{"formula": "orthorhombic Ba₂In₂O₅", "case": "-0.5% biaxial strain in the (001) plane", "xc": "DFT-PBEsol", "strain energy [meV per atom]": 0.535, "average in-plane normal stress (+ tensile, − compressive) [GPa]": -0.915}
{"formula": "CBrN", "sg": "R3m", "case": "on the lattice of CIN", "xc": "HSE06+D3", "C33 [GPa]": 29.38, "C44 [GPa]": 0.99, "isotropic Poisson ratio (VRH)": 0.161}
{"formula": "InAuAs₂", "sg": "C2/m, monoclinic", "case": "+1.6% biaxial strain in the (001) plane", "xc": "DFT-r2SCAN", "volume per atom [Å³/atom]": 22.7}
{"formula": "VMo₅Sn₂", "sg": "P-4m2, tetragonal", "xc": "DFT-HSE06", "electronic DOS in a window of about ±0.2 eV centered on the Fermi energy [states/eV per atom]": 0.449}
{"formula": "Ti₃Mo₅", "sg": "Imm2, orthorhombic", "xc": "BEEF-vdW", "volume per atom [Å³/atom]": 15.9}
{"formula": "NiF₂", "sg": "Pa-3, cubic", "case": "on the lattice of PdF2", "xc": "DFT-PBEsol", "calculated bandgap energy [eV]": 0.70, "experiment": "unstrained NiF2 (P42/mnm): band gap 9.0 eV"}
{"formula": "Ti₂VMoS₈", "sg": "Pmm2, orthorhombic", "xc": "DFT (LDA)", "remark": "doubtful: it includes the strain energy of another functional's geometry", "formation energy per atom [eV atom⁻¹]": -1.27}
{"formula": "MnFePdNi", "sg": "Pmmm, orthorhombic", "xc": "WC", "calculated bandgap energy [eV]": 0.00}
{"formula": "Na₂Ge₄O₉", "sg": "Pca2₁, orthorhombic", "xc": "DFT-r2SCAN", "lowest zone-centre optic mode frequency (negative when imaginary) [1/cm]": 22.20, "⟨ε_∞⟩": 3.066, "orientationally averaged refractive index in the long-wavelength limit": 1.751, "experiment": "Na2Ge4O9 (P63/m): refractive index 1.731 (single crystal, in the basal plane)"}
{"formula": "Ru", "sg": "Fm-3m, cubic", "xc": "GW (G₀W₀@PBE)", "electronic DOS in a window of about ±0.2 eV centered on the Fermi energy [states/eV per atom]": 1.039, "mean Fermi velocity ⟨v_F⟩ [10⁵ m/s]": 6.725}
{"formula": "Ge2S3Te", "case": "sheet, +1.6% biaxial strain in its plane", "xc": "SCAN+rVV10", "vacuum work function [eV]": 5.54}
{"formula": "GdLaO₃", "sg": "P6₃/mmc, hexagonal", "xc": "MACE-MPA-0 (machine-learned potential)", "lowest zone-centre optic mode frequency (negative when imaginary) [1/cm]": -96.97}
{"formula": "Y₃MoSe₆", "sg": "R-3, rhombohedral", "xc": "SOGGA", "remark": "doubtful", "maximum spin magnetic moment on a single atom [μ_B]": 1.859}
{"formula": "NaBrF", "sg": "I4/mmm, tetragonal", "xc": "DFT-HSE06", "calculated minimum direct band gap [eV]": 2.485, "harmonic mean of the directional hole effective masses [m₀]": 1.152}
{"formula": "GeSb₂Se₂Te₂", "sg": "R-3m, rhombohedral", "xc": "DFT-r2SCAN", "lattice parameter a [Å]": 4.155, "length of lattice vector c [Å]": 37.70, "D_calc [g/cm3]": 6.446, "mean nearest-neighbour distance [Å]": 2.893}
{"formula": "CuNiO₂", "sg": "R-3m, rhombohedral", "case": "on the lattice of CuFeO2", "xc": "PBEsol+DMFT", "remark": "doubtful: a control may not isolate what it is meant to, or may not be quite as described", "largest paramagnetic-state d-shell local moment at long times [μ_B]": 1.412, "maximum instantaneous local moment of a d shell [μ_B]": 1.669, "mass enhancement m*/m": 3.738}
{"formula": "Hf5Sb4", "sg": "I4/m", "case": "on the lattice of Hf5Bi4", "xc": "DFT-r2SCAN", "calculated bandgap energy [eV]": 0.00}
{"formula": "YInRu2O7", "sg": "Imma", "xc": "DFT-r2SCAN", "remark": "not the ground state", "electronic DOS in a window of about ±0.4 eV centered on the Fermi energy [states/eV per atom]": 0.238, "spin polarisation near the Fermi level [%]": -95.07, "maximum spin magnetic moment on a single atom [μ_B]": 1.345}
{"formula": "Mg₃MoN₄", "sg": "Pmn2₁, orthorhombic", "case": "+1.5% biaxial strain in the (010) plane, other dimensions held", "xc": "DSH", "calculated bandgap energy [eV]": 4.98}
{"formula": "C₁₂H₁₀Br₂CdN₂O₄", "sg": "P-1, triclinic", "xc": "HSE06+D3", "calculated minimum direct band gap [eV]": 3.325}
{"formula": "Ta5Mo3N8", "sg": "Amm2", "xc": "rVV10", "remark": "doubtful: it includes the strain energy of another functional's geometry", "formation energy per atom [eV atom⁻¹]": -0.74}
{"formula": "LiZnIn2", "sg": "R-3m", "xc": "r2SCAN+D4", "electronic DOS in a window of about ±0.2 eV centered on the Fermi energy [states/eV per atom]": 0.349}
{"formula": "Ag3AsO4", "sg": "P-43n", "case": "-1% biaxial strain in the (001) plane", "xc": "r2SCAN-L", "calculated bandgap energy [eV]": 0.00, "experiment": "unstrained Ag3AsO4 (P-43n): band gap 1.6 eV (powder)"}
{"formula": "WIrCo₂", "sg": "Cmcm, orthorhombic", "case": "+1.6% biaxial strain in the (010) plane", "xc": "DFT-PBEsol", "volume per atom [Å³/atom]": 12.5}
{"formula": "C₁₁H₂₀N₂O₃", "sg": "P1, triclinic", "case": "at 4 GPa", "xc": "rMS-RPBEl", "calculated bandgap energy [eV]": 5.18}
{"formula": "Zr₂TaMn₃", "sg": "P4/mmm, tetragonal", "xc": "DFT-r2SCAN", "remark": "doubtful: the cells may be in different spin or electronic states, so their differences needn't come from the stated change", "magnetization M [μB/atom]": 0.93}
{"formula": "MnIrCoAl", "sg": "P4/nmm, tetragonal", "case": "+2.4% uniaxial strain along [001]", "xc": "DFT-HSE06", "electronic DOS in a window of about ±0.2 eV centered on the Fermi energy [states/eV per atom]": 0.418, "spin polarisation near the Fermi level [%]": -24.93, "maximum spin magnetic moment on a single atom [μ_B]": 3.811}
{"formula": "MgZn₂O₃", "sg": "I-4m2, tetragonal", "case": "+1% biaxial strain in the (110) plane", "xc": "DFT-PBEsol", "strain perpendicular to the (110) plane [%]": -1.528}
{"formula": "Li₂CdSn", "sg": "F-43m, cubic", "xc": "DFT (LDA)", "volume per atom [Å³/atom]": 18.1}
{"formula": "Ca₂CoPtN", "sg": "P4/mmm, tetragonal", "xc": "DFT-PBEsol", "lowest zone-centre optic mode frequency (negative when imaginary) [1/cm]": 36.61}
{"formula": "In₄GaAlAs₆", "sg": "Cm, monoclinic", "xc": "r2SCAN+D3(BJ)", "harmonic mean of the directional hole effective masses [m₀]": 0.083}
{"formula": "FePbSi", "sg": "Ima2, orthorhombic", "xc": "DFT-r2SCAN", "remark": "not the ground state", "electronic DOS in a window of about ±0.2 eV centered on the Fermi energy [states/eV per atom]": 0.482, "spin polarisation near the Fermi level [%]": -15.11, "maximum spin magnetic moment on a single atom [μ_B]": 2.033}